DFT results

According to DFT (PBE), monoclinic Al1 As5 Ga6 P2 (Cm) (+0.5% [100] uniaxial strain) has a strain energy of 0.126 meV per atom and a uniaxial stress (tension positive) of 0.421 GPa.
According to AM05, KLiSO4 (P63) has a calculated lowest direct bandgap of 5.520 eV.
At the DFT (PBE) level, rhombohedral Pb2 S1 Se1 (R-3m) (+1.5% shear deformation between [1-100] and [0001]) shows a mean nearest-neighbour (NN) spacing of 3.015 Å, a smallest first-neighbour distance of selenium of 3.075 Å and a longest Se bond length in the first coordination shell of 3.105 Å.
At the PET-OMat-S (machine-learned potential) level, tetragonal Al1 Re1 (P4/mmm) (lattice parameters set to MnAl values) shows a C11 of 325.2 GPa, a C12 of 327.9 GPa, a C13 of 323.2 GPa, a C33 of 142.6 GPa and a C44 of 141.0 GPa.
According to MACE-MPA-0 (machine-learned potential), hexagonal O8 Pb6 Si1 (P63mc) has a mean atomic volume of 21.2 A^3/atom.
At the DFT-LDA level, orthorhombic Ge2 Nb1 Ti1 (Cmmm) (+3.6% shear deformation between [010] and [001]) shows a calculated E_gap of 0.00 eV.
According to DFT (PBEsol), trigonal Cd1 O4 Zn3 (P3m1) (+1.5% [0001] uniaxial strain) has a strain energy of 1.232 meV per atom and a uniaxial stress (tension positive) of 2.162 GPa.
At the r2SCAN meta-GGA level, orthorhombic In2 Se4 Zn1 (Aem2) shows a lattice parameter along the a axis of 8.131 Å, a cell length b of 8.138 Å, a unit cell dimension c of 11.62 Å, a calculated density of 5.279 g cm⁻³, a mean nearest-neighbour (NN) spacing of 2.526 Å and a minimum nearest-neighbour distance for In of 2.563 Å. In experiments on In2 Se4 Zn1 (defect chalcopyrite, I-4), the density is 5.44 g/cm³.
According to DFT (PBE), monoclinic Al1 Ga3 O6 (Cm) (+2% [001] uniaxial strain) has a direction-averaged hole mass m_h (harmonic mean) of 3.443 m_e, a strain energy of 2.849 meV per atom and a uniaxial stress (tension positive) of 4.458 GPa.
At the DFT (PBEsol) level, monoclinic Ge1 Hg1 Li4 O4 (C2/m) (3 GPa) shows a lattice parameter along the a axis of 12.60 Å, a cell length b of 2.891 Å, a unit cell dimension c of 5.792 Å, a calculated density of 5.904 g cm⁻³, a mean nearest-neighbour (NN) spacing of 1.912 Å and a smallest first-neighbour distance of mercury of 1.999 Å.
According to DFT (PBEsol), monoclinic Co1 Ge1 Pt5 Si2 (Pm) has a formation energy of -0.55 eV per atom.
According to DFT (PBE), hexagonal B2 Co9 Fe4 Y3 (P6/mmm) has a mean atomic volume of 13.1 A^3/atom.
According to PBEsol+D3, orthorhombic ZnSiN2 (Pna21) ((001) biaxial strain, ε = +1%) has an average electron effective mass of 0.32 m_e.
According to GFN1-xTB (tight binding), B6P5N (Cm) has a direction-averaged hole mass m_h (harmonic mean) of 0.301 m_e.
According to DFT-LDA, cubic As1 Ni1 Se1 (P213) (8 GPa) has a density of electronic states g(E) within roughly 0.4 eV on either side of the Fermi level of 0.465 states/eV per atom.
At the HSE06 hybrid DFT level, AgI (F-43m) (+1.5% biaxial strain in the (001) plane) shows a calculated E_gap of 2.47 eV. Experimentally, unstrained AgI (zincblende, F-43m) has a band gap of 2.8 eV.
According to DFT (PBE), rhombohedral Ba2 O6 Sb1 Ta1 (R-3) (remark: without LO-TO splitting) has an ω_max(Γ) of 735 1/cm.
At the DFT (PBE) level, rhombohedral N4 Nb3 Ta1 (R-3m) shows a density of electronic states g(E) within roughly 0.2 eV on either side of the Fermi level of 0.458 states/eV per atom.
At the DFT (PBE) level, cubic Cd (Fm-3m) (remark: doubtful) shows an average v_F of 13.56 10⁵ m/s.
According to PET-OMAD-S (machine-learned potential), monoclinic Nb1 S8 Ta1 W2 (Pm) has a mean atomic volume of 17.8 A^3/atom.
At the DFT (PBEsol) level, monoclinic In1 N6 Sc5 (P2/m) shows an average electron effective mass of 0.25 m_e.
At the DFT (PBEsol) level, rhombohedral C1 In2 Te1 (R3m) ((0001) biaxial strain, ε = +2%) shows a strain perpendicular to the (0001) plane of -0.958 %.
According to DFT (PBEsol), triclinic B2 Cl1 La1 O4 (P-1) has a longest La bond length in the first coordination shell of 2.700 Å.
At the PET-OMAD-S (machine-learned potential) level, tetragonal N1 Nb1 (I41md) shows a lowest zone-center optical phonon frequency (negative if imaginary) of 187.3 1/cm.
At the DFT-LDA level, a freestanding sheet of P1 Pb1 Te3 shows an electron affinity of 4.29 eV.
According to DFT-LDA, trigonal C5 Nb2 Si3 (P3m1) has a density of electronic states g(E) within roughly 0.2 eV on either side of the Fermi level of 0.404 states/eV per atom.
At the DFT (PBE) level, Hf2TiVO8 (P2/m) (+3% shear strain between [001] and [010]) shows a maximum local spin moment of 0.998 μ_B, a strain energy of 3.595 meV per atom and a shear stress component of 3.309 GPa.
According to r2SCAN meta-GGA, rhombohedral Pb1 Te2 Zn1 (R-3m) (4 GPa) has a relative volume variation of -6.642 %.
According to DFT (PBEsol), monoclinic Al1 Cu2 In1 O4 (C2/m) has an average electron effective mass of 0.53 m_e.
At the DFT (PBE) level, cubic O3 W1 (Pm-3m) (-1.5% [111] uniaxial strain) shows a lattice parameter along the a axis of 3.818 Å, a calculated density of 6.920 g cm⁻³, a mean nearest-neighbour (NN) spacing of 1.909 Å, a smallest first-neighbour distance of oxygen of 1.909 Å, a longest O bond length in the first coordination shell of 1.909 Å and a mean strain normal to the load axis of 0.550 %. Experimentally, unstrained O3 W1 (P21/c) has a density of 7.16 g/cm³. Experimentally, unstrained O3 W1 (Pm-3m) has a = 3.772 Å (powder).
At the MACE-MPA-0 (machine-learned potential) level, rhombohedral Al2 La1 O6 Y1 (R32) shows a formation energy of -3.44 eV per atom.
According to DFT-LDA, a freestanding sheet of Sc2 Se2 Te1 has an ionization potential of 5.73 eV.